Calculated properties

Compound & Space group & System & Theory & Remark & Result & experimental value \\
\hline
CsMnFeCl$_{6}$ & P$\bar{3}$1c & - & HSE06 & not the ground state; doubtful: it includes the strain energy of another functional's geometry & E$_{f}$ -1.55 eV atom⁻¹ & - \\
Ta2InSe2S2 & Cc & Cc order with 71% unlike pairs & PET-OMat-S (machine-learned potential) & - & mean atomic volume 24.5 A^3/atom & - \\
iron & Fm$\bar{3}$m & - & PBEsol+DMFT & - & maximum long-time d-shell magnetic moment in the paramagnetic phase 0.601 Bohr magnetons; maximum instantaneous local moment of a d shell 1.915 Bohr magnetons; m*/m$_{band}$ 1.872 & - \\
ZrPd7 & Fm-3m & at 3 GPa & SevenNet-l3i5 (machine-learned potential) & - & longitudinal wave velocity of the polycrystalline aggregate 5.034 km s⁻¹; shear sound speed (polycrystalline) 2.336 km s⁻¹; Debye temperature from elastic constants 312.4 K & - \\
Li$_{2}$CuAsS$_{4}$ & I$\bar{4}$2m & - & r2SCAN & - & E$_{f}$ -0.73 eV atom⁻¹ & - \\
Zr$_{3}$Co$_{3}$Zn$_{2}$Hg & Amm2 & (001) biaxial strain, ε = -4.5% & HSE06 & - & net magnetization 0.36 Bohr magnetons per atom & - \\
Ir$_{5}$Ni$_{3}$ & I$\bar{4}$m2 & (001) biaxial strain, ε = -2.4% & HSE06 & - & mean density of states in a window of roughly ±0.2 eV centred on E$_{F}$ 0.888 states/eV per atom; ΔE vs. the undeformed cell 23.88 meV atom⁻¹; average in-plane stress (tensile positive) -13.22 GPa & - \\
Ni$_{4}$InSn$_{2}$Sb & I4/mmm & - & PBEsol & - & ρ 8.477 g/cm3; mean nearest-neighbour distance 2.580 Å; lattice parameter a 5.174 Å; unit-cell edge length c 10.37 Å; mean bond length between the Ni site and its 6 nearest neighbours 2.589 Å & - \\
NbCo$_{7}$ & Fm$\bar{3}$m & - & PET-OMat-S (machine-learned potential) & - & polycrystalline shear modulus in the Voigt-Reuss-Hill approximation 83.37 GPa; VRH Young's modulus 215.2 GPa; C$_{11}$ 230.2 GPa; C$_{12}$ 141.8 GPa; C$_{44}$ 127.3 GPa; ν (Hill average) 0.291 & - \\
NiAs-type titanium monotelluride & - & - & PBEsol & - & mean atomic volume 20.4 A^3/atom & volume = 20.34 Å³/atom (diffraction) \\
YCoNi$_{3}$Sn$_{6}$ & Cm & (001) biaxial strain, ε = -1% & PBEsol & - & mean density of states in a window of roughly ±0.4 eV centred on E$_{F}$ 0.574 states/eV per atom; ΔE vs. the undeformed cell 1.170 meV atom⁻¹; average in-plane stress (tensile positive) -1.063 GPa & - \\
La4Au3Cu & Pmm2 & - & PET-OMat-S (machine-learned potential) & - & mean atomic volume 27.3 A^3/atom & - \\